Calculated properties

## SrSi (space group R-3m)
r2SCAN results
density of states within about 0.2 eV of the Fermi energy: 0.588 states/eV per atom
mean carrier speed at the Fermi energy: 5.097 10⁵ m/s
orientationally averaged unscreened plasma frequency: 4.186 eV
ω_p (basal plane): 5.025 eV
directionally averaged resistivity–mean free path product: 17.59 10⁻¹⁶ Ω m²
basal-plane resistivity scaling figure of merit (ρ_0λ): 12.29 10⁻¹⁶ Ω m²

## wurtzite CdTe (space group P6₃mc), +0.75% (112̄0) biaxial strain
PBEsol on HSE06 bands + SOC results
electron mobility averaged over all directions at 300 K: 1174 cm² V⁻¹ s⁻¹
300 K electron mobility averaged within the strain plane: 1188 cm² V⁻¹ s⁻¹
mobility of electrons along the normal to the strained plane at T = 300 K: 1146 cm² V⁻¹ s⁻¹
Tr(μ_h)/3 at T = 300 K: 92.65 cm² V⁻¹ s⁻¹
300 K average hole mobility in the plane of the applied strain: 72.50 cm² V⁻¹ s⁻¹
hole mobility perpendicular to the strained plane at 300 K: 133.0 cm² V⁻¹ s⁻¹
experiment: unstrained CdTe (F-43m): electron mobility 1050 cm²/(V s) (295 K); unstrained CdTe (phase not stated): hole mobility 100 cm²/(V s) (298 K, intrinsic, nominal value)